Compound; Space group; Case; Method; Remark; Calculated band-gap energy [eV]; experiment
Sr2RuHfO6; P4/mmm; at 8 GPa; GGA-PBE; -; 0.00; -
InPS4; I-4, tetragonal; -; HSE06@PBE; -; 3.33; band gap 3.44 eV
edgarbaileyite (Hg6Si2O7); -; -; HSE06@PBE; -; 2.08; -
cubic perovskite RbZnF3; Pm-3m; -; vdW-DF; -; 4.17; -
NaMgSb; P4/nmm, tetragonal; (001)-plane biaxial strain: -3.6%, cell clamped out of plane; GGA-PBEsol; -; 0.88; -
marcasite-type FeAs2; -; same cell size and shape as RuAs2; HSE06 hybrid DFT; doubtful: the step to a band edge, which was taken from another method's bands, may not hold here; 1.27; unstrained FeAs2 (Pnnm): band gap 0.22 eV
orthorhombic MgGeN2; Pna21, orthorhombic; biaxial ε∥ = -1.5%, (001) plane; GGA-PBE; -; 2.79; MgGeN2 (Pna21): band gap 4.28 eV (film, optical transmittance)
Ba2HfPbO6; P4/mmm, tetragonal; external pressure of 2.5 GPa; GGA-PBE; -; 0.62; -
CuAu-ordered AlGaAs2; P-4m2, tetragonal; -; PBE+D3(BJ); -; 0.89; -
TiSSe; -; 2D form, same cell size and shape as HfSSe; rSCAN; -; 0.54; -
SnGa2O4; Ama2; +4.5% shear strain between [001] and [100]; HSE06@PBE; -; 4.05; -
CaFBr; P4/nmm; on the lattice of CaFCl; GGA-PBEsol; -; 4.55; -
Sc2GaAlO6; P-6m2, hexagonal; external pressure of 16 GPa; GLLB-SC; -; 6.60; -
1T-HfS2; P-3m1; -1.2% biaxial strain in the (0001) plane; HSE06@PBE; -; 1.64; unstrained HfS2 (P-3m1): band gap 1.9 eV
RuNiAl2; P4/mmm, tetragonal; biaxial ε∥ = -3%, (001) plane; GGA-PBEsol; -; 0.00; -
half-Heusler LuPtBi; -; -; HSE06 hybrid DFT; -; 0.00; -
AlBN2; Pmm2, orthorhombic; -; vdW-DF2; -; 3.04; -
Ba2TiSnO6; P4/mmm, tetragonal; [001] axis strained uniaxially by +2%; HSE06 hybrid DFT; -; 3.81; -
TiPt3Si4; Pm, monoclinic; biaxial ε∥ = +3%, (001) plane; GGA-PBE; -; 0.00; -
delafossite CuRhO2; R-3m, rhombohedral; [1-100] axis strained uniaxially by +1.6%; HSE06 hybrid DFT; -; 2.20; CuRhO2 (R-3m): optical gap 1.9 eV (roughly, at an unstated temperature, by diffuse reflectance, on a powder)
InGaAs2; P-4m2, tetragonal; same cell size and shape as InGaSb2; PBE+D3; -; 0.00; unstrained Ga0.5In0.5As (alloy, F-43m): band gap 0.75 eV
Pb2FeNbO6; Pmm2, orthorhombic; same cell size and shape as Ba2FeNbO6; GGA-PBE; -; 0.00; unstrained PbFe0.5Nb0.5O3 (perovskite, Cm): band gap 2.55 eV (powder, UV-Vis spectroscopy)
Mg8S4Se3Te; P3m1, trigonal; biaxial ε∥ = +0.75%, (0001) plane; HSE06@PBE; -; 2.06; -
rhombohedral AlF3; -; -; HSE06@PBE; -; 10.49; band gap 11.0 eV (approximate value)
cubic RuTe2; -; -; r2SCAN meta-GGA; -; 0.22; band gap 0.39 eV (single crystal, optical absorption)
TiMo3S6Se2; -; 2D form; HSE06 hybrid DFT; doubtful: the step to a band edge, which was taken from another method's bands, may not hold here; 0.37; -
cubic SrF2; Fm-3m; -; PBE0@PBE; -; 9.62; -
BaTiV2O8; I-4m2, tetragonal; external pressure of 1.5 GPa; DFT-LDA; -; 1.44; -
Ag2BiS3; P21/c, monoclinic; -; GGA-PBEsol; -; 0.37; -
TiHf; P4/mmm; -; GGA-PBE; -; 0.00; -
Ge2OF2; C2/m; -0.5% biaxial strain in the (001) plane; r²SCAN+rVV10; -; 3.39; -
ZrSSe; P3m1, trigonal; -; HSE06@PBE; -; 1.28; ZrSSe (P-3m1): band gap 1.46 eV (single crystal, n-type, approximate)